Computed values

compound	space group	system	observed	method	remark	result
W2S3Se	-	sheet	-	PBE0@PBE	-	theoretical lowest direct bandgap 3.090 eV
B₂NP	P3m1, No. 156	-	-	DFT-PBE	-	V/N 8.9 Å3/atom
LiFePO4	Pnma	+1.6% biaxial strain in the (100) plane, other dimensions held	unstrained LiFePO4 (olivine, orthorhombic, Pnma): ordered moment = 4.09 μB (for Fe, quoted from earlier work)	DFT-PBE	not the ground state	largest atomic spin magnetic moment 3.607 μB; strain energy per atom 3.110 meV atom⁻¹; half-trace of the in-plane stress tensor (compression negative) 3.330 GPa
InAl₃P₂As₂	R3m, No. 160	-	-	PBE+D3	-	V/N 23.5 Å3/atom
CoCu	C2/m, No. 12	-	-	DFT (LDA)	-	magnetic moment per atom 0.75 μB/atom
Ge2NBr	Pmn21	-	-	DFT (LDA)	-	minimum optical phonon frequency ω_min at the Γ point (imaginary modes negative) 70.64 cm-1
rhombohedral antimony telluride	R-3m, No. 166	-	volume = 31.24 Å³/atom (diffraction)	rev-vdW-DF2	-	V/N 32.7 Å3/atom
WCr₃O₁₂	Pmm2, No. 25	on the lattice of WRe3O12	-	DFT (LDA)	-	density of states N(E) averaged over approximately EF ± 0.4 eV 0.209 states/eV per atom; largest atomic spin magnetic moment 0.000 μB
Ge3Si5	Amm2	-0.8% uniaxial strain along [010]	-	GFN1-xTB (tight binding)	-	theoretical bandgap energy 0.17 eV
Ta₇Co₆ μ phase	-	-	-	RPBE	-	density of states N(E) averaged over approximately EF ± 0.4 eV 1.115 states/eV per atom
BaCaVO₄	I4mm, No. 107	-	-	DFT-r2SCAN	-	magnetic moment per atom 0.14 μB/atom
hexagonal cadmium sulfide	-	-1.2% biaxial strain in the (0001) plane	unstrained CdS (P63mc): static permittivity = 8.9 (300 K)	DFT-PBEsol	doubtful	low-frequency dielectric constant 9.5
TiSi₃O₈	P3m1, No. 156	+4.5% biaxial strain in the (10-10) plane, other dimensions held	-	GLLB-SC	doubtful	effective mass of electrons 7.67 m0
ZrPtSe2Te2	-	sheet, +3% biaxial strain in its plane	-	HSE06@PBE	doubtful	electron affinity χ 4.43 eV
wurtzite-derived magnesium germanium nitride	-	-	MgGeN2 (Pna21): band gap = 4.28 eV (film, optical transmittance)	PBE0@PBE	-	theoretical bandgap energy 4.77 eV
Pb₂Zr₂Ni₃O₈	I4/mmm, No. 139	-	-	DFT-PBEsol	-	density of states N(E) averaged over approximately EF ± 0.4 eV 0.299 states/eV per atom; electron spin polarization in an energy window around EF -5.03 %; largest atomic spin magnetic moment 0.235 μB
ε-tantalum nitride	P-62m, No. 189	-3% biaxial strain in the (0001) plane, other dimensions held	-	SevenNet-0 (machine-learned potential)	-	strain energy per atom 43.02 meV atom⁻¹; half-trace of the in-plane stress tensor (compression negative) -21.34 GPa
rutile tin dioxide	P4₂/mnm, No. 136	+1.6% uniaxial strain along [001], other dimensions held	unstrained SnO2 (rutile, P42/mnm): highest zone-centre phonon = 776 cm⁻¹ (single crystal, B2g, Raman)	optB88-vdW	without LO-TO splitting	maximum zone-center phonon frequency (no LO-TO splitting) 684 cm-1
ordered Si₀.₅Sn₀.₅	P6₃mc, No. 186	-	-	PET-OMAD-S (machine-learned potential)	-	polycrystalline shear wave velocity 2.541 km s⁻¹; θD from elastic constants 281.5 K
potassium iodide	Pm-3m, No. 221	-	KI (Fm-3m): volume = 44.09 Å³/atom (diffraction)	PET-MAD-S 1.6 (machine-learned potential)	-	V/N 39.3 Å3/atom
CdZnTe2	P3m1	-	-	PET-MAD-S 1.6 (machine-learned potential)	-	V/N 31.8 Å3/atom
NaNbS2	P63/mmc	+3% biaxial strain in the (11-20) plane	-	DFT-PBEsol	-	strain energy per atom 16.00 meV atom⁻¹; half-trace of the in-plane stress tensor (compression negative) 4.696 GPa
cobalt	I4/mmm, No. 139	-	Co (phase not stated): band gap = 0 eV (a metal, no gap)	DFT-r2SCAN	doubtful: it relaxed to a cell whose proportions differ from the given one's by over 8%	theoretical bandgap energy 0.00 eV
ordered Ge₀.₅Sn₀.₅O₂	Cmmm, No. 65	-	-	DFT-PBE	-	theoretical bandgap energy 1.01 eV